We ran PBEsol on Sc$_{3}$InAl$_{2}$N$_{6}$ [Amm2, No. 38] (remark: doubtful) and found that its harmonic average of the effective mass of holes over crystal directions is 0.572 m₀.
When AgCu$_{2}$VSe$_{4}$ [P$\bar{4}$2m, No. 111] is calculated with MACE-MPA-0 (machine-learned potential), the enthalpy of formation is -0.44 eV atom⁻¹.
We ran PBEsol on L12 Ni$_{3}$Au and found that its total magnetic moment per atom is 0.40 μB/atom. Experimentally, Ni0.75Au0.25 (alloy, Fm-3m) has a saturation moment per atom of 0.32 μB (quenched solid solution, from saturation magnetisation extrapolated to 0 K).
We ran HSE06 on SrMgAg$_{5}$ [I$\bar{4}$m2, No. 119] and found that its bulk modulus B$_{0}$ is 56 GPa.
When hcp palladium [P6$_{3}$/mmc, No. 194] is calculated with BLYP, the min. optical phonon freq. at Γ (imag. as negative) is 48.00 cm-1.
When In$_{2}$Ga$_{5}$PAs$_{6}$ [R3m, No. 160] is calculated with r2SCAN, the calculated direct band gap is 0.332 eV.
We ran PBEsol on Cu$_{2}$CdSnTe$_{4}$ [Aem2, No. 39] and found that its mean atomic volume is 29.6 Å³ per atom.
We ran HSE12 on YTa$_{3}$O$_{9}$ [Pnma, No. 62] and found that its calculated direct band gap is 4.692 eV.
When dipotassium disulfide [P6$_{3}$/mmc, No. 194] (input structure: wurtzite (B4)) is calculated with r2SCAN, the enthalpy of formation is -0.32 eV atom⁻¹. In the lab, K2S2 (P-62m) shows a formation enthalpy of -432 kJ/mol (powder, 298.15 K, National Bureau of Standards selected value from evaluated thermochemical measurements).
We ran PBEsol on CoPt$_{4}$Ge$_{3}$ [I4/mmm, No. 139] (lattice parameters set to CoPt$_{4}$Cu$_{3}$ values) and found that its average nearest-neighbor distance is 2.604 Å and its mean bond length between the Ge site and its 12 nearest neighbours is 2.662 Å.
We ran HSE06 on AlB$_{4}$N$_{5}$ [I$\bar{4}$m2, No. 119] and found that its enthalpy of formation is -1.18 eV atom⁻¹.
When β-stannous sulfide [Cmcm, No. 63] (+2% (010) biaxial strain, out-of-plane dimension fixed) is calculated with LMBJ, the electron effective mass is 0.27 m₀. Experiment gives unstrained SnS (orthorhombic, Pnma) an electron mass of 0.45 m_e (density-of-states).